Calculated properties

r²SCAN predicts that CoPdCuIn (F-43m, No. 216) (remark: doubtful: it includes the strain energy of another functional's geometry) has a formation energy from the elements of -0.01 eV atom⁻¹.
revPBE gives LiCrAsBr (P3m1, No. 156) a hole conductivity effective mass (directional harmonic mean) of 1.032 m0 and a highest spin moment of any atom of 2.982 Bohr magnetons.
In experiments on unstrained Na2CO3 (C2/m), the volume is 11.39 Å³/atom (110 K, diffraction). PET-OMAD-S (machine-learned potential) gives monoclinic Na2CO3 (ε_biax = +1.5% in the (001) plane) a volume of 11.7 Å³ per atom.
LDA predicts that a 2D sheet of GeS (same cell size and shape as SnS) has an average nearest-neighbour interatomic distance of 2.338 Å, a geometric thickness (center to center of the outermost atoms) of 2.368 Å and an average of the 5 shortest interatomic distances from the Ge site of 2.751 Å.
GGA-PBEsol gives LuRu3C (Pm-3m, No. 221) (ε_biax = +2.4% in the (110) plane) a density of electronic states g(E) within roughly 0.2 eV on either side of the Fermi level of 0.802 states/eV per atom, an E(ε) − E(0) of 22.09 meV/atom and a mean in-plane stress σ∥ (positive = tensile) of 10.48 GPa.
GGA-PBEsol gives a sheet of FeCoTe2 (+0.75% biaxial strain in its plane) (remark: doubtful) an average nearest-neighbour interatomic distance of 2.464 Å, a geometric thickness (center to center of the outermost atoms) of 3.148 Å, a minimum first-shell distance around Fe of 2.464 Å and a longest Fe–neighbour distance in the first coordination sphere of 2.680 Å.
PET-OMat-S (machine-learned potential) gives PbSiGe2 (P-4m2) (+1.2% uniaxial strain along [100]) an E(ε) − E(0) of 0.655 meV/atom and a tension-positive uniaxial stress of 0.719 GPa.
r²SCAN predicts that SrCu2Ga (R-3m) has a formation energy from the elements of -0.28 eV atom⁻¹.
MACE-MPA-0 (machine-learned potential) predicts that MoNbN2 (P3m1, No. 156) (remark: without LO-TO splitting) has a highest phonon wavenumber at q = 0 (without LO–TO splitting) of 477 cm-1.
HSE predicts that BaCl2 (P-3m1, No. 164) has a calculated band-gap energy of 6.26 eV.
PET-OMAD-S (machine-learned potential) gives AgCuCl2 (R3m, No. 160) a bulk modulus K of 46 GPa.
PET-OMat-S (machine-learned potential) predicts that TiCrN2 (P3m1) (+1.5% uniaxial strain along [0001]) has an E(ε) − E(0) of 1.651 meV/atom and a tension-positive uniaxial stress of 2.661 GPa.